compound, space group, measured, theory, calculated energy gap [eV]
SrIrO3, #2, "SrIrO3 (Pnma): band gap = 0 eV (a metal, no gap)", r²SCAN, 0.00
MgV2O6, Amm2, -, r²SCAN, 2.36